Within PBE, AlGaInS$_{6}$Sc (space group R3) is found to have a formation energy referenced to the R3 phases of In$_{2}$GaAlS$_{6}$ and Sc$_{2}$GaAlS$_{6}$ of -1.339 meV atom⁻¹ and a hole effective mass m$_{h}$* harmonically averaged over directions of 1.265 m₀. Within r2SCAN, the point defect Sn$_\text{Ge}$ (site 1 of 4) in Ge$_{4}$MoNb (space group Pmc2$_{1}$) (doped with 12.5% tin) is found to have an average DOS within approximately ±0.4 eV of the Fermi level of 0.378 states/eV per atom. Within PBEsol, Lu2VAsS8 (space group I-4m2) is found to have a m$_{e}$* of 0.64 m₀. Within PBE+D3(BJ), TlGaS2 (space group P3m1) is found to have an a of 3.767 Å, a c lattice constant of 15.66 Å, a D$_{calc}$ of 5.835 g/cm³, an average nearest-neighbor distance of 2.481 Å and a mean layer spacing of 7.831 Å. In experiments on TlGaS2 (C2/c), the density is 5.72 g/cm³ (single crystal, 293 K). Ni$_{3}$Sn (space group Pmmn) was studied in PBE, where its a equals 4.276 Å, its b-axis length equals 5.344 Å, its c lattice constant equals 4.552 Å, its D$_{calc}$ equals 9.410 g/cm³, its average nearest-neighbor distance equals 2.563 Å and its shortest interatomic distance equals 2.542 Å. The point defect V$_\text{Ti}$ (q = 0) in NbS$_{4}$Ti (space group P$\bar{6}$m2) (24-atom supercell) was studied in r²SCAN+D3(BJ), where its avg. 1NN radial relaxation around the defect (+ outward, − inward) equals -0.380 Å. Within SevenNet-0+D3(BJ) (machine-learned potential), a (0001)-oriented corundum-type In$_{2}$O$_{3}$ surface (space group R$\bar{3}$c) (9.8-Å-thick slab) is found to have a surface formation energy of 1.3 J/m^2. Within PBE, a (111) slab of In (t ≈ 9 Å, outermost In atoms replaced with Sn) is found to have a work function Φ of 4.2 eV. Hf5Zr2NbN8 (space group Pm) was studied in PBEsol, where its enthalpy of formation equals -1.9 eV/atom. a (001)-oriented ordered Ge$_{0.5}$Si$_{0.5}$O$_{2}$ surface (space group P2$_{1}$) (21.1-Å-thick slab) was studied in PBE0@PBE, where its VBM depth below vacuum equals 9.9 eV. CrMnO4 (space group Cmmm) was studied in PBEsol, where its average DOS within approximately ±0.4 eV of the Fermi level equals 0.375 states/eV per atom, its degree of spin polarisation around E$_{F}$ equals -62.22 % and its maximum local spin moment equals 2.464 μ_B. Within PBE, the (110) surface of zinc-blende AlAs (space group F-43m) (16.2 Å film) is found to have an electron affinity of 4.3 eV. In the lab, AlAs (F-43m) shows an electron affinity of 3.5 eV (300 K). Ag$_{4}$LiZn$_{3}$ (space group Im$\bar{3}$m) was studied in PET-OMat-S (machine-learned potential), where its atomic volume equals 16 Å3/atom. Within HSE06, a (110) slab of S$_{4}$SnTi (≈8-Å-thick layer with the outermost S substituted by Te, indices in the ordered crystal's lattice basis) is found to have a calculated minimum direct band gap of 0.746 eV. Within r2SCAN, hexagonal CrSi$_{2}$ is found to have an a of 4.366 Å, a c lattice constant of 6.316 Å, a D$_{calc}$ of 5.167 g/cm³, an average nearest-neighbor distance of 2.453 Å and a shortest interatomic distance of 2.452 Å. In experiments on it, a = 4.42 Å (γ hP9) and the density is 4910 kg/m³ (C40). a (001)-oriented rock-salt NSc surface (4.5-Å-thick slab) was studied in optB88-vdW (remark: doubtful: it includes the strain energy of another functional's geometry), where its surface formation energy equals 1.5 J/m^2. Within PBE+D3(BJ), a two-dimensional crystal of β-OPb (1-layer-thick film) is found to have a VBM depth below vacuum of 4.7 eV. A sheet of CaBiS2F (space group P4/nmm) (2 layers) was studied in PBE+D3, where its hole effective mass m$_{h}$* harmonically averaged over directions equals 0.082 m₀. Within PBE, a (10$\bar{1}$0)-oriented CInNbSc surface (space group P6$_{3}$mc) (11.3-Å-thick slab) is found to have an average nearest-neighbor distance of 2.397 Å, a slab thickness between the outermost nuclei of 10.39 Å and a shortest interatomic distance of 2.078 Å. Li$_{7}$Sn$_{2}$ (space group Cmmm) was studied in PBEsol, where its a equals 9.727 Å, its b-axis length equals 13.69 Å, its c lattice constant equals 4.661 Å, its D$_{calc}$ equals 3.061 g/cm³, its average nearest-neighbor distance equals 2.720 Å and its shortest interatomic distance equals 2.660 Å. As measured, it has a = 9.8, b = 13.8, c = 4.75 Å (diffraction, on the paper's own axes) and a density of 2.99 g/cm³ (Ge2Li7 type). A (110) slab of PdRh (approx. thickness: 8 Å, orientation: {100} (parent cubic basis), substitution: Ag for outermost Pd) was studied in PBEsol, where its average nearest-neighbor distance equals 2.643 Å, its thickness between the outermost atoms equals 6.160 Å and its substituent–host NN distance in the slab equals 2.720 Å. a (100)-oriented orthorhombic GeMgN$_{2}$ surface (space group Pna2$_{1}$) (11.1-Å-thick slab) was studied in PBE, where its electron affinity equals 3.6 eV. The point defect N$_\text{i}$ (q = 0) in beta-N$_{4}$Si$_{3}$ (28-atom supercell) was studied in PBEsol, where its net spin magnetization integrated over the cell equals 1 μ_B and its maximum local spin moment equals 0.462 μ_B. ordered AlAs$_{0.75}$P$_{0.25}$ (space group P$\bar{4}$3m) was studied in PET-OMat-S (machine-learned potential), where its enthalpy of formation equals -0.5 eV/atom. The point defect W$_\text{Re}$ in BaLiO$_{6}$ReSr (space group F$\bar{4}$3m) (1 out of 4) was studied in PBE (remark: doubtful), where its substitution energy E$_{sub}$ equals -0.8 eV. Al$_{3}$BP$_{4}$ (space group P$\bar{4}$3m) was studied in LDA, where its birefringence (n$_{e}$ − n$_{o}$) equals 0.000. The point defect V$_\text{Pd}$ (q = 0) in Pd$_{2}$Si (space group I4/mmm) (biaxial ε$_{∥}$ = +1.5% on (001), 24 atoms/cell) was studied in rev-vdW-DF2, where its average DOS within approximately ±0.4 eV of the Fermi level equals 0.432 states/eV per atom. The point defect In$_\text{Al}$ (q = 0) in AlInN$_{4}$Sc$_{2}$ (space group Pmm2) (-1.6% biaxial strain in the (001) plane of the ordered structure, 32-atom supercell) was studied in PBEsol, where its avg. 1NN radial relaxation around the defect (+ outward, − inward) equals 0.128 Å and its maximum host-atom displacement equals 0.151 Å. ferroelectric LiTaO3 (space group R3c) was studied in r2SCAN, where its calculated largest gap near E$_{F}$ equals 4.251 eV and its calculated HOMO-LUMO gap equals 4.251 eV. As measured, LiTaO3 (R3c) has a band gap of 4.64 eV (optical absorption edge). Within LDA, Li$_{3}$Pt$_{3}$SnZn (space group Pmm2) is found to have an atomic volume of 14 Å3/atom. The point defect V$_\text{N}$ (q = 0) (next to 2 Al and 2 B) in AlBN$_{2}$ (space group Pmc2$_{1}$) (64-atom supercell) was studied in r²SCAN+D3(BJ), where its net spin magnetization integrated over the cell equals 1 μ_B and its maximum local spin moment equals 0.072 μ_B. A two-dimensional crystal of STeW (space group P$\bar{3}$m1) (1-layer-thick film) was studied in PBE+D3(BJ) (remark: doubtful), where its VBM depth below vacuum equals 5.7 eV.